Calculated properties

As measured, GdIr2 (Fd-3m) has a formation enthalpy of -210 kJ/mol, or -0.71 eV/atom (powder, direct synthesis calorimetry). PBE0 predicts that cubic GdIr2 (space group Fd-3m) has a formation energy from the elements of -0.82 eV per atom.
When PdSn2 (I41/acd) is measured, the volume is 21.37 Å³/atom (diffraction). vdW-DF2 predicts that α-PdSn2 has an atomic volume of 25.5 Å³ per atom.
Experimentally, FeSb2O4 (P42/mbc) has a = 8.616, c = 5.921 Å (powder). vdW-DF3-opt2 predicts that FeSb2O4 (space group P42/mbc) has an a-axis length of 8.529 Å and a lattice constant c of 5.844 Å.
PBE0 gives Heusler Ni2HfGa a net magnetization of 0.05 Bohr magnetons per atom.
Measurements on MgCO3 (R-3c) find a C33 of 156 GPa (magnesite), a C44 of 54.8 GPa (ultrasonic) and a C66 of 93 GPa (Brillouin scattering). PBE0 gives magnesite (MgCO3) (space group R-3c) an elastic stiffness coefficient c33 of 154 GPa, an elastic stiffness coefficient c44 of 55.4 GPa and an elastic stiffness coefficient c66 of 91.9 GPa.
BLYP predicts that tetragonal YNi2B2C (space group I4/mmm) has an atomic volume of 11.3 Å³ per atom.
In the lab, LaPO4 (P21/c) shows a = 6.839, b = 7.075, c = 6.508 Å (monazite, P21/n setting, powder XRD, on the paper's own axes). r²SCAN+rVV10 gives monazite LaPO4 an a-axis length of 6.494 Å, a unit-cell edge length b of 7.066 Å, a lattice constant c of 8.281 Å and a β of 126.68 degrees.
Experiment gives Mn5Si3O12 (Ia-3d) a volume of 10.40 Å³/atom (diffraction). r²SCAN+U predicts that Mn5Si3O12 (space group Ia-3d) has an atomic volume of 10.4 Å³ per atom.
As measured, CrCl2 (Pnnm) has a = 6.621, b = 5.957, c = 3.48 Å (diffraction, on the paper's own axes). r²SCAN+D4 gives orthorhombic CrCl2 (space group Pnnm) an a-axis length of 5.925 Å, a unit-cell edge length b of 6.593 Å and a lattice constant c of 3.440 Å.
optB86b-vdW gives cubic antiperovskite MgNi3C a formation energy from the elements of -0.15 eV per atom.
In the lab, BaCuTeF (P4/nmm) shows a = 4.43, c = 9.371 Å (cell quoted from ICSD entry 245624). revPBE gives tetragonal BaCuTeF (space group P4/nmm) an a-axis length of 4.484 Å and a lattice constant c of 9.668 Å.
In experiments on Fe3Pt (Pm-3m), the ordered moment is 2.7 μB (for Fe) and the ordered moment is 0.5 μB (Cu3Au type, for Pt, 4.2 K, atomically ordered). r2SCAN predicts that L12-ordered Fe3Pt has a local spin moment on Fe of 3.13 μB and a local spin moment on Pt of 0.39 μB.
AM05 gives CsOs2O6 (space group Fd-3m) a net magnetization of 0.00 Bohr magnetons per atom.
HSE06 gives tetragonal Be4B (space group P4/nmm) an elastic stiffness coefficient c33 of 325 GPa, an elastic stiffness coefficient c44 of 181 GPa and an elastic stiffness coefficient c66 of 121 GPa.
r²SCANh predicts that cubic DyAs (space group Fm-3m) (remark: 4f levels left out) has a theoretical VBM–CBM gap of 0.00 eV.
r²SCAN+rVV10 predicts that triclinic NbBr5 (space group P-1) has an E_coh of 3.37 eV per atom.